* Fe (iron) (#225): PET-OMat-S (machine-learned potential) K_0 109 GPa [measured: Fe (Im-3m): bulk modulus = 168.3 GPa (300 K)]
* HfSnS2Se2 (#6): SevenNet-0+D3(BJ) (machine-learned potential) K_0 37 GPa
* Co2TaNb5S12 (#150): PET-OMat-S (machine-learned potential) K_0 80 GPa
* NaAgLi2Se2 (#115): AM05 K_0 37 GPa
* Ni2SSe (P-6m2): DFT-PBE K_0 126 GPa
* BaSr3In4O10 (#1): SevenNet-0 (machine-learned potential) K_0 98 GPa
* TiTaCoAl3 (Amm2): MACE-MPA-0 (machine-learned potential) K_0 151 GPa
* In2PSb (#8): PET-MAD-S 1.6 (machine-learned potential) K_0 53 GPa
* LaYNb2O8 (#3): MACE-MPA-0 (machine-learned potential) K_0 136 GPa
* Ta2MoCo (#225): PET-OMat-S (machine-learned potential) K_0 201 GPa
* TiNbGe4 (F222): SevenNet-0 (machine-learned potential) K_0 130 GPa
* Na2AgIn3S6 (C2/m): r2SCAN+D4 K_0 62 GPa
* LiFeF4 (#65): PET-OMat-S (machine-learned potential) (remark: not the ground state) K_0 52 GPa
* Al4As3P (#215): GFN1-xTB (tight binding) K_0 69 GPa
* Bi2TeSe (P3m1): PBE+D3(BJ) K_0 42 GPa
* MgTiO3 (C2/m): DFT-PBE K_0 114 GPa [measured: MgTiO3 (R-3): bulk modulus = 161 GPa (single crystal, high-pressure single-crystal X-ray diffraction)]
* NiPd3GeSi3 (#6): PET-OMat-S (machine-learned potential) K_0 139 GPa
* NbW2Mo3 (Cmm2): DFT-PBE K_0 258 GPa
* NiRu3Si8 (#221): PET-OMat-S (machine-learned potential) K_0 161 GPa
* Bi2Sb2S3Te3 (#8): PET-OMAD-S+D3(BJ) (machine-learned potential) K_0 40 GPa
* TiPtSi2 (#31): MACE-MPA-0 (machine-learned potential) K_0 147 GPa
* Pb4HfZr3S12 (#6): PET-OMAD-S+D3(BJ) (machine-learned potential) K_0 41 GPa
* In5GaAs6 (#8): DFT-PBE K_0 50 GPa
* Mg2Bi3SbO12 (#35): DFT-PBEsol K_0 142 GPa